First-principles data

SnPtS2Se2 in P-3m1, #164, +2% (0001) biaxial strain / HISS / theoretical band gap 0.8 eV
L12 Ni3Sn / HSE06 hybrid DFT / volume 12 Å³/atom [expt.: volume = 13.03 Å³/atom (diffraction)]
B3 CaO / DFT (PBEsol) (remark: without LO-TO splitting) / highest zone-center phonon 381 cm-1 [expt.: CaO (Fm-3m): highest zone-centre phonon = 295 cm⁻¹ (infrared dielectric response)]
PbCd3TeSSe2 in Cm, #8 / MACE-MPA-0 (machine-learned potential) / shear modulus (Hill average) 8.88 GPa / Young's modulus (Hill average) 23.90 GPa / Poisson's ratio (Hill average) 0.346 / longitudinal speed of sound in a polycrystal 2.607 km/s / transverse speed of sound in a polycrystal 1.266 km/s / elastic Debye temperature 133.0 K
NbPd2 in Immm, #71 / DFT (PBEsol) / density of states within about 0.2 eV of the Fermi level 0.610 states/eV per atom / mean Fermi velocity 5.574 10⁵ m/s / Drude plasma energy (mean over directions) 6.052 eV / resistivity times mean free path, ρλ (mean over directions) 8.168 10⁻¹⁶ Ω m²
V4Pd in I4/mmm / PET-MAD-S 1.6 (machine-learned potential) / bulk modulus 162 GPa
Au3NbSe2Te2 in Cmm2, #35 / DD-r2SCANH / theoretical smallest direct gap 1.990 eV
ScLaPt2Al2 in P-3m1, #164, at 4 gigapascals / r2SCAN meta-GGA / lowest optical phonon at the zone centre (negative if imaginary) 75.10 cm⁻¹